Computed values

We ran PBEsol on C-type lutetium pyrosilicate and found that its mean atomic volume is 12.5 Å^3/atom. Experiment gives it a volume of 12.51 Å³/atom (293 K, diffraction). When Cd₆S₂SeTe₃ (space group P3m1) (+1% uniaxial strain parallel to [0001]) is calculated with PBEsol (remark: doubtful: the gap is so narrow that the bands may be crossed or inverted), the calculated min. direct gap is 0.015 eV. When KFeAlH₆ (space group P312) is calculated with HSEsol, the conduction-band effective mass is 1.46 mₑ. We ran HSE06 on RbAsS3 (space group Immm) (on the lattice of CsAsS3) and found that its calculated min. direct gap is 2.685 eV and its directional harmonic mean hole mass ⟨1/mh*⟩⁻¹ is 1.439 mₑ. When TiW (space group P4₂/mmc) is calculated with r2SCAN-L (remark: doubtful: it includes the strain energy of another functional's geometry), the energy per atom referenced to the Fd3̄m atomic arrangement is 6.055 meV/atom. We ran MACE-MPA-0 (machine-learned potential) on Ba3Ga2Ge2 (space group Immm) and found that its lowest optical phonon frequency at Γ (imaginary shown as negative) is 45.20 cm-1. We ran rev-vdW-DF2 on AlTeF (space group P-1) and found that its enthalpy of formation is -1.73 eV atom⁻¹. We ran r2SCAN+rVV10 on Y₂Pt₅P₂ (space group P4/mmm) (using the Y₂Rh₅P₂ cell parameters) and found that its density of states within about 0.2 eV of the Fermi energy is 0.291 states/eV per atom. When KCrF₂Cl₂ (space group P4/mmm) (using the KTiF₂Cl₂ cell parameters) is calculated with vdW-DF-cx, the largest local magnetic moment (spin contribution) is 2.761 μ_B. We ran SevenNet-l3i5 (machine-learned potential) on Fe₃Al₄ (space group I4/mmm) (remark: doubtful: the cell is unstable against strain in DFT) and found that its Hill-averaged shear modulus GH is 41.64 GPa, its modulus of elasticity (Hill average) is 113.1 GPa, its c11 is 162.4 GPa, its c12 is 120.8 GPa, its c13 is 109.0 GPa and its c33 is 196.4 GPa. When FePdB₂ (space group Imma) (spins antiparallel between neighbouring (010) planes) is calculated with r2SCAN, the magnetic moment per atom is 0.00 μB per atom. When TaRh (space group Cmmm) is calculated with PET-MAD-S 1.6 (machine-learned potential), the mean atomic volume is 15.7 Å^3/atom. We ran LDA (VWN) on Ni₃Au (space group P6₃/mmc) and found that its magnetic moment per atom is 0.38 μB per atom. Experiment gives Ni0.75Au0.25 (alloy, Fm-3m) a saturation moment per atom of 0.32 μB (quenched solid solution, from saturation magnetisation extrapolated to 0 K). We ran PET-OMat-S+D3(BJ) (machine-learned potential) on Al2PAs (space group R-3m) (remark: without LO-TO splitting) and found that its ω_max(Γ) is 419 cm-1. When Sr2CN2H2 (space group P-3m1) is calculated with PBEsol, the lowest optical phonon frequency at Γ (imaginary shown as negative) is 64.36 cm-1. We ran r2SCAN+rVV10 on PbSnS₂ (space group Amm2) and found that its mean atomic volume is 24.7 Å^3/atom.